Computed values

[PBE] LaY2TiO6 (P3m1): volume = 13.5 Å³ per atom
[PET-MAD-S 1.6 (machine-learned potential)] NbC (P63/mmc): volume = 11.9 Å³ per atom [expt.: NbC (Fm-3m): volume = 11.16 Å³/atom (diffraction)]
[PET-OMat-S (machine-learned potential)] Hf4NbN5 (I4/mmm), +2.4% isotropic strain within the (100) plane: volume = 11.9 Å³ per atom
[rev-vdW-DF2] InSe (I4/mcm), uniaxial [001] strain of -1%: volume = 28.1 Å³ per atom
[PET-OMAD-S (machine-learned potential)] HfZr4CN4 (R-3m): volume = 11.9 Å³ per atom
[PBEsol] Ta2O5 (I4/mmm), P = 2.5 GPa: volume = 18.3 Å³ per atom [expt.: Ta2O5 (Pmmm) at ambient pressure: volume = 12.73 Å³/atom (diffraction)]
[PET-OMat-S (machine-learned potential)] FeMg3S8 (R-3): volume = 17.4 Å³ per atom
[PET-MAD-S 1.6 (machine-learned potential)] Ge2Sn9C (P3m1): volume = 30.0 Å³ per atom
[r²SCAN] ordered Mg0.5Zn0.5O (P3m1): volume = 11.8 Å³ per atom
[PBEsol] Ru4GeSi3 (R3), +2% biaxial strain in the (0001) plane: volume = 13.6 Å³ per atom
[PBEsol] Sc2InN3 (Immm): volume = 11.7 Å³ per atom
[TPSS] ZrVN2 (P-6m2): volume = 10.3 Å³ per atom
[PET-OMAD-S (machine-learned potential)] ordered NaCl0.8I0.2 (P4/mmm): volume = 25.1 Å³ per atom
[rigid-ion Morse (force field)] MgZn2O3 (P3m1): volume = 11.8 Å³ per atom
[PBEsol] Eu3O2S (P-3m1): volume = 17.7 Å³ per atom
[PBEsol] In3AlP2As2 (Cm), +2% isotropic strain within the (001) plane: volume = 25.9 Å³ per atom
[PBE+U] Cd6MnO8 (Fm-3m): volume = 13.9 Å³ per atom
[PBEsol] Hf2CO (R-3m): volume = 12.0 Å³ per atom
[r²SCAN] ZnSnO3 (P2/c), -2% biaxial strain in the (001) plane: volume = 10.8 Å³ per atom
[PET-OMat-S (machine-learned potential)] Sc2TaNbN4 (P-6m2): volume = 10.9 Å³ per atom
[PBEsol] MgCoO2 (P3m1): volume = 11.5 Å³ per atom
[PET-OMat-S (machine-learned potential)] TaPbS2 (P63/mmc): volume = 22.3 Å³ per atom
[rigid-ion Morse (force field)] Ba3Ti2SnO9 (Cmmm), -3% isotropic strain within the (001) plane: volume = 12.8 Å³ per atom
[PET-MAD-S 1.6 (machine-learned potential)] BaSnZr2O6 (Pmm2), -1% isotropic strain within the (001) plane: volume = 14.6 Å³ per atom
[LDA] Bi2S3 (R-3m): volume = 24.7 Å³ per atom [expt.: Bi2S3 (Pnma): volume = 25.36 Å³/atom (diffraction)]
[PBEsol] Fe5Ni (Cmmm), +1% uniaxial strain along [100]: volume = 10.8 Å³ per atom
[PBE] fcc Ti: volume = 17.3 Å³ per atom [expt.: Ti (P63/mmc): volume = 17.66 Å³/atom (diffraction)]
[PBE] RuMg (P4/mmm): volume = 15.6 Å³ per atom
[PBEsol] YNbPt2 (Amm2): volume = 18.8 Å³ per atom
[PET-OMAD-S (machine-learned potential)] SnSi2 (P6/mmm): volume = 19.4 Å³ per atom
[PBEsol] Ba2ZrTiO6 (Fm-3m), +0.5% isotropic strain within the (001) plane: volume = 13.6 Å³ per atom
[MACE-MPA-0 (machine-learned potential)] ordered W0.5Mo0.5O3 (P21/m), uniaxial [001] strain of +1.5%: volume = 14.7 Å³ per atom